Computed values

PBEsol gives Au at the Fe position (next to 4 Co, 4 Fe and 4 Ni) in tetragonal Fe5Co2PtNi2 in P4mm, No. 99 (5% Au doping) a DOS near EF (about ±0.4 eV) of 0.923 states/eV per atom, a spin polarisation near the Fermi level of -50.15 %, a net μ_spin per cell of 70.53 μ_B and a largest on-site spin moment of 2.756 μ_B.
PBE predicts that Zn at the B position in calcite-type aluminum orthoborate in R-3c, No. 167 (substitution level 1/8) has a net μ_spin per cell of 1 μ_B and a largest on-site spin moment of 0.172 μ_B.
PBEsol gives rhombohedral Na4TlCl4Br in R-3m, No. 166 a softest optical mode frequency at q = 0 (negative if unstable) of 32.76 cm-1, a direction-averaged optical dielectric constant of 3.064, an isotropically averaged refractive index n(λ → ∞) of 1.750 and a ne − no of -0.017.
PBE+D3(BJ) gives a sheet of PtS2 in P-3m1 (4 layers) a valence band maximum below the vacuum level of 5.30 eV.
PBE predicts that β-tin(IV) nitride (0001) in P63/m, No. 176 (3.4 Å thick film) has a calculated minimum direct band gap of 1.341 eV. In experiments on bulk Sn3N4 (Fd-3m), the band gap is 1.6 eV (powder, soft X-ray absorption and emission spectroscopy).
LDA gives rhombohedral Pb2STe (11-20) in R-3m, No. 166 (8.9 Å thick film) a calculated band gap of 1.08 eV.
LDA gives Cs2TeCl6 in Fm-3m a cell volume per atom of 28.5 Å³/atom. As measured, it has a volume of 31.69 Å³/atom (diffraction).
PET-OMat-S (machine-learned potential) gives orthorhombic NiFe in Pmma, No. 51 a cell volume per atom of 11.2 Å³/atom. As measured, NiFe (P4/mmm) has a volume of 11.49 Å³/atom (diffraction).
PBE+D3(BJ) predicts that an atomically thin sheet of trigonal TlGaSSe in P3m1, No. 156 (3 ML) has an average nearest-neighbor distance of 2.538 angstrom, a thickness between the outermost atoms of 21.20 angstrom and a mean interlayer spacing ⟨d⟩ of 8.041 angstrom.
PBE gives Co2NiSi6 in P-3m1 an a of 3.806 angstrom and a length of lattice vector c of 9.282 angstrom.
PBEsol predicts that hexagonal Zn2SSe in P63mc, No. 186 has a formation energy per atom of -0.73 eV/atom.
MACE-MPA-0 (machine-learned potential) predicts that rhombohedral Al3InSbAs3 in R3m, No. 160 has a formation energy per atom of -0.32 eV/atom.
r2SCAN predicts that tetragonal Ti2Ru2IrRhAl2 in I4mm, No. 107 has a DOS near EF (about ±0.4 eV) of 0.261 states/eV per atom, a Voigt–Reuss–Hill shear modulus of 118.0 GPa, a polycrystalline Young's modulus (Hill) of 302.4 GPa, an E_mix (ref. TiRuRhAl and TiRuIrAl, both P4mm) of -4.925 meV per atom, a ν_VRH of 0.281 and a polycrystalline longitudinal sound velocity of 6.346 km/s.
WC predicts that a neutral Ta vacancy in tetragonal Ta4Zn5 in I4/mmm, No. 139 (supercell of 27 atoms, under tantalum-rich conditions) (remark: doubtful: it includes the strain energy of another functional's geometry) has an E_form of 2.93 eV.
PBEsol predicts that trigonal Cd3Se2Te (11-20) in P3m1, No. 156 (6.6 Å thick film) has an average nearest-neighbor distance of 2.625 angstrom, a film thickness t from the outermost nuclear positions of 5.071 angstrom and a minimum nearest-neighbour distance of 2.575 angstrom.
revPBE predicts that cubic Ti3Sn (111) in Pm-3m, No. 221 (9.6 Å thick film) (remark: doubtful: it includes the strain energy of another functional's geometry) has a surface energy γ of 1.36 J m-2.
PBE gives tetragonal TiFeSb4 (100) in I422, No. 97 (10.0 Å thick film) a surface energy γ of 0.59 J m-2.
PBE predicts that P at the O position in rutile-type silicon dioxide (substitution level 1/16) has a net μ_spin per cell of 1 μ_B and a largest on-site spin moment of 0.344 μ_B.
r2SCAN gives a neutral Sn interstitial in tetragonal Cs2SnBrClI4 in I4mm, No. 107 (simulation box of 36 atoms) a greatest distance moved by any host atom of 0.369 angstrom.
r²SCAN+rVV10 gives the (001) surface of NiNbO4 in P2/c (5.0 Å film) a valence band maximum below the vacuum level of 7.05 eV.
PBE0@PBE predicts that an atomically thin sheet of hexagonal indium monosulfide in P63/mmc, No. 194 (4 ML) has a valence band maximum below the vacuum level of 6.67 eV.
WC gives monoclinic Zr3GeO8 in P2/m, No. 10 a conduction-band effective mass of 0.57 m_e.
PBEsol predicts that tetragonal niobium phosphide in I41md, No. 109 has an a of 3.319 angstrom and a length of lattice vector c of 11.29 angstrom. Experiment gives NbP (I41md) a = 3.335, c = 11.379 Å (non-centrosymmetric tetragonal, 300 K, powder XRD).
PBE predicts that the (110) surface of ScGaAl2N4 in P4mm (10.7 Å film) has an average nearest-neighbor distance of 2.024 angstrom, a film thickness t from the outermost nuclear positions of 8.845 angstrom and a minimum nearest-neighbour distance of 1.917 angstrom.
PBEsol predicts that Ti at the Zr position in cubic MgZrRuGa in F-43m, No. 216 (substitution level 1/8) has an a of 6.402 angstrom, a ⟨d⟩ from the doped site to its 8 NNs of 2.665 angstrom and a change in average atomic volume of -1.201 %.
LDA gives monoclinic MgCd4ZnSe6 in Pm, No. 6 an a of 7.256 angstrom, a lattice constant b of 4.183 angstrom and a length of lattice vector c of 10.27 angstrom.
LDA gives an atomically thin sheet of monoclinic CdNi2Br6 in C2/m, No. 12 (1 monolayer) an electron affinity (EA) of 5.56 eV.
PET-OMat-S (machine-learned potential) predicts that Sn at the Ge position in tetragonal WGeSi in P4/mmm, No. 123 (substitution level 1/8) has a ΔE_sub of 1.19 eV.
PBE gives cubic AuGe2 (311) in Fm-3m, No. 225 (9.3 Å thick film) a DOS near EF (about ±0.2 eV) of 0.334 states/eV per atom.
PBE gives the (10-10) surface of delta-AuSn in P63/mmc (11.3 Å film) (remark: doubtful: it includes the strain energy of another functional's geometry) a surface energy γ of 0.56 J m-2.
r2SCAN gives C substituting for P (next to 4 Ga) in Ga4AlP5 in Imm2 (20% C) an a of 3.670 angstrom, a lattice constant b of 18.89 angstrom, a length of lattice vector c of 5.329 angstrom, a ⟨d⟩ from the doped site to its 4 NNs of 2.041 angstrom and a change in average atomic volume of -9.112 %.
revTPSS gives Pb2SnSeTe2 in Imm2 (remark: doubtful: it includes the strain energy of another functional's geometry) a formation energy per atom of -0.41 eV/atom.